Simulation summary

DFT (r2SCAN) run on B2 PdCu [Pm3̄m, no. 221], (110) face, 8.5 Å thick film (remark: doubtful: it includes the strain energy of another functional's geometry) finished: surface energy = 1.6 J/m2
DFT-LDA run on monoclinic Na₆ZnSn₂ [C2/m, no. 12], (010) face, 8.1 Å thick film finished: density of states within about 0.2 eV of the Fermi level = 0.401 states/eV per atom
TPSS run on monoclinic Na₉Sb₂P [C2/m, no. 12], point defect Te_Sb, site fraction 1/4 (remark: doubtful) finished: net spin moment of the cell = 0.002 μB, largest spin moment on one atom = 0.000 μB
DFT (r2SCAN) run on hexagonal Ta₂Mo₃C₅ [P6̄m2, no. 187] finished: density of states within about 0.4 eV of the Fermi level = 0.408 states/eV per atom
DFT (PBEsol) run on Cu3Sn [P63/mmc] (remark: doubtful) finished: density of states within about 0.2 eV of the Fermi level = 0.289 states/eV per atom
DFT (PBEsol) run on VNbC2 [P-6] finished: density of states within about 0.4 eV of the Fermi level = 0.532 states/eV per atom
DFT (PBE) run on Li2BaMgAsPO8 [P3] (remark: doubtful: it includes the strain energy of another functional's geometry) finished: energy of formation = -2.3 eV/atom
DFT (PBE) run on orthorhombic HfTi₂N₃ [Immm, no. 71] finished: density of states within about 0.2 eV of the Fermi level = 0.424 states/eV per atom
PBE+D3 run on trigonal SnSi₅C₆ [P3m1, no. 156], point defect V_Si× (site 5 of 5), 36-atom supercell, elemental reference states (remark: doubtful: it includes the strain energy of another functional's geometry) finished: defect formation energy = 7.1 eV
DFT (PBEsol) run on ThTi2O6 [C2/m], (010) surface, 5.7 Å film finished: ionization energy = 6.0 eV
SevenNet-l3i5 (machine-learned potential) run on cubic VFeBi [F4̄3m, no. 216] finished: highest zone-centre vibration of the computed cell = 221.9 cm⁻¹
DFT (r2SCAN) run on Zr₄N₄Cl₃Br, point defect V_Cl× (site 1 of 2) in a sheet, 36 atoms per supercell finished: net spin moment of the cell = 1 μB, largest spin moment on one atom = 0.075 μB
optB88-vdW run on monoclinic HfW₃O₈ [C2/m, no. 12] finished: volume = 12 Å³/atom
PBE+D3 run on monoclinic Cu₃Al [P2₁/m, no. 11], (010) face, 4.0 Å thick film (remark: doubtful) finished: density of states within about 0.2 eV of the Fermi level = 0.379 states/eV per atom
mBJ run on hexagonal Na₆PBi [P6̄m2, no. 187], point defect V_Na× (3-fold site), 24 atoms per supercell finished: largest spin moment on one atom = 0.159 μB
DFT (PBEsol) run on zinc blende gallium bismuthide, point defect In_Ga, site fraction 1/16 finished: lattice constant a = 6.358 Å, mean distance from the doped site to its 4 nearest neighbours = 2.880 Å, change in volume per atom = 1.194 %
HSE06@PBE run on InGaN2 [Pmc21], (010) surface, 11.8 Å film finished: theoretical band gap = 1.3 eV; vs experimental value: In0.5Ga0.5N (alloy, wurtzite, P63mc): band gap = 1.75 eV (film, 295 K, optical absorption)
WC run on monoclinic YSc₂N₃ [C2/m, no. 12], point defect V_Sc× (site 1 of 3), 24 atoms per supercell (remark: doubtful: the moment doesn't fit the electron count, so bands are partly filled on this k-mesh) finished: net spin moment of the cell = 1.877 μB, largest spin moment on one atom = 0.251 μB
MACE-MPA-0+D3(BJ) (machine-learned potential) run on triclinic InGaSeTe [P1, no. 1], point defect Bi_Te (site 1 of 2), site fraction 1/8 finished: substitution energy = 1.0 eV
DFT (PBE) run on orthorhombic CdZnGeO₄ [Pmma, no. 51] finished: bulk modulus = 141 GPa
DFT (PBE) run on cubic Sr₄Se₃S [Pm3̄m, no. 221] finished: density = 4.224 g/cm³, mean distance to the nearest neighbour = 3.122 Å, lattice constant a = 6.245 Å, mean distance from S to its 6 nearest neighbours = 3.122 Å, mean distance from Se to its 6 nearest neighbours = 3.122 Å
DFT (r2SCAN) run on HfTiO4 [Pmma], (100) surface, 3.9 Å film finished: electron affinity = 4.2 eV
hybrid DFT (HSE06) run on monoclinic SnGeSSe [Pm, no. 6], point defect S_Se× (next to 2 Ge and 1 Sn), 32 atoms per supercell finished: theoretical widest gap near the Fermi level = 1.172 eV, theoretical gap between filled and empty levels = 1.172 eV
DFT (PBE) run on Nb [Im-3m], (001) surface, 11.4 Å film finished: theoretical band gap = 0.0 eV; vs experimental value: bulk Nb (Im-3m): band gap = 0 eV (a metal, no gap)